compound; symmetry; case; method; remark; result; expt.
cinnabar-type HgSe; -; biaxially strained by +2.25% in the (0001) plane, cell otherwise fixed; GW (G₀W₀@PBE); -; calculated smallest direct gap 1.395 eV; unstrained HgSe (F-43m): band gap = 0.0 eV (zero-gap material)
LiSbSe2; Cm; -; DFT-LDA; -; "density 5.340 g/cm³; mean distance to the nearest neighbour 2.618 Å; lattice constant a 5.617 Å; lattice constant b 5.614 Å; lattice constant c 5.653 Å; β of the conventional cell 90.67 °"; -
rutile GeO2; -; -2% uniaxial strain parallel to [100]; DFT (PBE); -; calculated smallest direct gap 1.722 eV; unstrained GeO2 (rutile, P42/mnm): band gap = 4.68 eV
CdI2-type MgI2; P-3m1; -0.8% biaxial strain parallel to (0001); optB88-vdW; -; calculated smallest direct gap 3.753 eV; -
Mg3Al; Pm-3m; -; DFT (PBEsol); -; "density 2.010 g/cm³; mean distance to the nearest neighbour 3.078 Å; lattice constant a 4.353 Å; mean distance from the Al site to its 12 nearest neighbours 3.078 Å"; -
fluorite-type SiO2; Fm-3m; -; r2SCAN meta-GGA; -; energy relative to the P41212 structure 1337 meV/atom; -
NbSeTe; -; sheet, -2% in-plane biaxial strain; DFT (PBEsol); -; "mean distance to the nearest neighbour 2.629 Å; height between the outermost atoms 3.944 Å; shortest distance from Nb to its first shell of neighbours 2.556 Å; longest distance from Nb to its first shell of neighbours 2.804 Å"; -
CrBrCl; P4/nmm; -; PET-OMat-S (machine-learned potential); without LO-TO splitting; top optical phonon 194 cm-1; -
TaSbSe5; I4mm; -; DFT (PBE); -; volume 47.0 Å³/atom; -
spinel ZnSc2O4; -; -; optB88-vdW; -; mean electron mass 0.47 m_e; -
zinc-blende GaAs; F-43m; under 4 GPa; mBJ; -; calculated band gap 1.56 eV; GaAs (F-43m) at ambient pressure: band gap = 1.4 eV (300 K)
B2 CoTi; Pm-3m; -; PET-OMat-S (machine-learned potential); -; volume 13.3 Å³/atom; -
Pb3HfZr2O9; Cmmm; -; DFT (PBE); doubtful; hole mass (harmonic mean over directions) 2.352 m_e; -
ordered Mo0.5W0.5Se2; P-3m1; -; MACE-MPA-0+D3(BJ) (machine-learned potential); -; volume 20.5 Å³/atom; -
Al2NP; P3m1; under 15 GPa; DFT (PBEsol); -; volume 13.5 Å³/atom; -
ordered Ga0.75Al0.25N; P3m1; biaxially strained by +3% in the (0001) plane, cell otherwise fixed; GW (G₀W₀@PBE); -; calculated smallest direct gap 3.057 eV; Ga0.75Al0.25N (alloy, P63mc): band gap = 3.95 eV (film, 106 nm, 300 K, spectroscopic ellipsometry)
LiOsGe2O6; Fm-3m; -; r2SCAN meta-GGA; -; density of states within about 0.2 eV of the Fermi level 0.286 states/eV per atom; -
GeBiSbS4; I-4m2; -; DFT-LDA; -; lowest optical phonon at the zone centre (negative if imaginary) -161.3 cm⁻¹; -
RuNbO4; P21/c; -; DFT (PBEsol); -; energy of formation -1.83 eV/atom; -
BiGaSe2Te; -; sheet; DFT (PBEsol); -; calculated band gap 0.00 eV; -
2H-NbS2; P63/mmc; under 8 GPa; PBE+D3(BJ); -; "lattice constant a 3.228 Å; lattice constant c 11.19 Å; density 5.166 g/cm³; mean distance to the nearest neighbour 2.434 Å; shortest distance from S to its first shell of neighbours 2.434 Å; longest distance from S to its first shell of neighbours 2.434 Å"; "NbS2 (2H, P63/mmc) at ambient pressure: a = 3.31 Å; NbS2 (hexagonal, P63/mmc) at ambient pressure: density = 4.41 g/cm³"
B3 AlSb; -; -1.5% uniaxial strain parallel to [001]; GW (G₀W₀@PBE); -; calculated smallest direct gap 2.311 eV; unstrained AlSb (zincblende, F-43m): smallest direct gap = 2.22 eV
cubic perovskite PbTiO3; -; starting symmetry: Pmmm; GW (G₀W₀@LDA); -; calculated band gap 2.81 eV; -
V2NbMoO8; Cmmm; +2% biaxial strain in the (100) plane; DFT (PBE); -; net moment 0.37 μB/atom; -